Simulation summary

| Compound | Symmetry | System | experiment | Method | Remark | Result |
|---|---|---|---|---|---|---|
| rhombohedral In<sub>2</sub>Ta<sub>3</sub>Se<sub>6</sub>(10-11) slab | R32 | thickness t = 15.1 Å | - | PBEsol | - | mean distance to the nearest neighbour 2.634 Å; distance between the film's outermost nuclei 14.54 Å; shortest distance between two atoms 2.451 Å |
| orthorhombic Al<sub>3</sub>GaInSb<sub>5</sub>(010) slab | Imm2 | thickness t = 8.8 Å | - | mBEEF | - | electron affinity 4.11 eV |
| monoclinic PtV<sub>3</sub>N(100) slab | C2/m | thickness t = 17.6 Å | - | PBEsol | - | density of states within about 0.2 eV of the Fermi level 0.869 states/eV per atom |
| orthorhombic thallium(I) triiodide(001) slab | Pnma | thickness t = 4.8 Å | - | WC | - | ionization potential 5.78 eV |
| orthorhombic Al<sub>6</sub>Cu<sub>3</sub>Ni<sub>2</sub>Co | Cmmm | substitutional Au on the Ni site, substitution level 1/4 | - | HSE12s | doubtful | net spin moment of the cell 2.42 μB; largest spin moment on one atom 1.658 μB |
| monoclinic SnGe<sub>3</sub>Se<sub>3</sub>Te(010) slab | Cm | thickness t = 6.1 Å | - | PBEsol | - | electron affinity 4.21 eV |
| B2 HfRu | Pm-3m | (110) surface, 13.6 Å film | - | SevenNet-l3i5 (machine-learned potential) | - | surface energy 1.74 J/m² |
| orthorhombic Na<sub>4</sub>Ag<sub>2</sub>SbBi | Amm2 | - | - | LDA | - | hole mass (harmonic mean over directions) 0.319 m_e |
| monoclinic TiZrTe<sub>4</sub> | P2/m | - | - | LDA | - | density of states within about 0.4 eV of the Fermi level 0.466 states/eV per atom |
| GaBNP | - | substitutional Ge on the Ga site in a sheet, substitution level 1/8 | - | HSE06 | doubtful: it includes the strain energy of another functional's geometry | substitution energy 2.03 eV |
| rhombohedral MnNa<sub>2</sub>TeO<sub>6</sub> | R3 | substitutional vanadium on the Mn site, substitution level 1/4 | - | r²SCAN | - | substitution energy -1.72 eV |
| triclinic AgCu<sub>3</sub>Ge<sub>2</sub>S<sub>6</sub> | P1 | - | - | PET-OMAD-S (machine-learned potential) | - | shear modulus (Hill average) 24.46 GPa; Young's modulus (Hill average) 66.38 GPa; highest zone-centre vibration of the computed cell 396.0 cm⁻¹; energy of mixing from Cu2GeS3 and Ag2GeS3 in the Imm2 structure 7.099 meV/atom; Poisson's ratio (Hill average) 0.357; longitudinal speed of sound in a polycrystal 4.841 km/s |
| orthorhombic IrMn<sub>2</sub>O<sub>4</sub> | Cmmm | - | - | SevenNet-0 (machine-learned potential) | - | shear modulus (Hill average) 30.85 GPa; Young's modulus (Hill average) 83.00 GPa; highest zone-centre vibration of the computed cell 462.4 cm⁻¹; Poisson's ratio (Hill average) 0.345; longitudinal speed of sound in a polycrystal 4.392 km/s; transverse speed of sound in a polycrystal 2.136 km/s |
| rhombohedral barium hexafluorotitanate(11-20) slab | R-3m | thickness t = 3.7 Å | - | PBEsol | - | surface energy 0.24 J/m² |
| orthorhombic Al<sub>16</sub>WPd<sub>7</sub> | Fmmm | small pair separation | - | PBEsol | - | density of states within about 0.4 eV of the Fermi level 0.389 states/eV per atom |
| FePt3 | I4/mmm | (100) surface, 3.9 Å film | - | r²SCAN | - | work function 5.26 eV |
| hexagonal Al<sub>3</sub>Co<sub>2</sub>W<sub>3</sub> | P-62m | - | - | r²SCAN | - | density of states within about 0.4 eV of the Fermi level 0.692 states/eV per atom |
| orthorhombic Al<sub>4</sub>Cu<sub>2</sub>Rh | Cmmm | neutral Al-on-Rh antisite, 42-atom cell, chemical potentials of the pure elements | - | r²SCAN+D3(BJ)-ATM | doubtful | formation energy 3.13 eV |
| trigonal PtSn<sub>4</sub>S<sub>8</sub>Se<sub>2</sub> | P3m1 | substitutional As on the Se site (next to 3 Pt), substitution level 1/6 | - | rVV10 | - | calculated gap between filled and empty levels 0.000 eV |
| orthorhombic gallium tantalate(010) slab | Pbcn | thickness t = 5.8 Å | bulk GaTaO4 (P2/c): band gap 4.61 eV (powder, diffuse reflectance) | HSE06 | - | calculated band gap 5.45 eV |
| cubic AgPtZrMg(110) slab | F-43m | thickness t = 7.0 Å | - | EAM (force field) | - | surface energy 1.32 J/m² |
| SrLa2 | P-3m1 | (10-10) surface, 16.4 Å film | - | PBEsol | - | density of states within about 0.2 eV of the Fermi level 1.515 states/eV per atom |
| LiH3N3C3O3Cl | R3m | neutral O vacancy, 28-atom cell, from the pure elements | - | PBEsol | - | formation energy 4.40 eV |
| IrPt7 | Fm-3m | neutral Ir vacancy, 32-atom cell | - | PBEsol | - | density of states within about 0.4 eV of the Fermi level 1.517 states/eV per atom |